DFT results

1. LiGaO₂ (#194): PBE+D4 theoretical VBM–CBM gap 2.69 eV [measured: LiGaO2 (Pna21): band gap = 5.2 eV]
2. hexagonal InGaO₃: DFT (PBEsol) theoretical VBM–CBM gap 1.49 eV [measured: InGaO3 (β-Ga2O3 type, C2/m): band gap = 3.3 eV (approximate)]
3. NiSi (#194), starting prototype: NiAs: vdW-DF2 theoretical VBM–CBM gap 0.00 eV [measured: NiSi (Pnma): band gap = 0 eV (a metal, no gap)]
4. PbAu₂Se₄ (#88): DFT-LDA theoretical VBM–CBM gap 0.00 eV
5. TiSiTe₂ (#25): rev-vdW-DF2 theoretical VBM–CBM gap 0.00 eV
6. Sr₂ZrHfO₆ (#124): DFT (PBE) theoretical VBM–CBM gap 3.99 eV
7. Hf₅C₂N₃ (#139): revTPSS theoretical VBM–CBM gap 0.00 eV
8. NaH (#225): HSE03 theoretical VBM–CBM gap 4.63 eV
9. SnSiO4 (P63): DFT (PBE) (remark: doubtful) theoretical VBM–CBM gap 2.92 eV
10. B₂NP (#115), Pm configuration, 67% heteroatomic pairs: HSEsol theoretical VBM–CBM gap 1.28 eV
11. Re₄S₂Se₃Te₃ (#156): HSEsol theoretical VBM–CBM gap 0.00 eV
12. ZrGeO₄ (#65): HSEsol theoretical VBM–CBM gap 2.84 eV
13. PbZnTe₂ (#156): HSE06 hybrid DFT theoretical VBM–CBM gap 0.91 eV
14. In₂Pb (#225): RPBE theoretical VBM–CBM gap 0.00 eV
15. In₂Ga₂SeTe₃ (#42), at 4.5 gigapascals: LAK theoretical VBM–CBM gap 0.00 eV
16. K₂Se (#194), at 0.5 gigapascals: DFT (PBE) theoretical VBM–CBM gap 1.68 eV
17. AgAl (#198): r2SCAN+SOC theoretical VBM–CBM gap 0.00 eV
18. beta-PtO2 (Pnnm): HSE06@PBE theoretical VBM–CBM gap 1.71 eV [measured: PtO2 (P-3m1): band gap = 1.3 eV (film, optical)]
19. Mg₂SnGeO₆ (#146), under biaxial strain of -2% in the (11-20) plane: SCAN theoretical VBM–CBM gap 3.05 eV
20. ordered Mg₀.₂Zn₀.₈O (#156), P3m1 configuration, 20% heteroatomic pairs: HSE06@PBE theoretical VBM–CBM gap 2.77 eV [measured: Mg0.2Zn0.8O (wurtzite, P63mc): band gap = 3.58 eV (film, 300 K, UV-Vis transmittance and reflectance)]
21. ordered GeS₀.₂₅Se₀.₇₅ (#6), under biaxial strain of +0.5% in the (001) plane: HSE06@PBE theoretical VBM–CBM gap 1.43 eV [measured: GeS0.25Se0.75 (alloy, Pnma): band gap = 1.27 eV (nanostructure, diffuse reflectance)]
22. Si2GeO6 (C222), +2% biaxial strain in the (001) plane, other dimensions held: HSE06@PBE theoretical VBM–CBM gap 6.48 eV
23. Fe₂RhCo (#123), shear strain of +3.38% between the [100] and [001] directions: PW91 theoretical VBM–CBM gap 0.00 eV
24. Sc3Nb3Bi2 (Amm2), at 2 GPa: rSCAN theoretical VBM–CBM gap 0.00 eV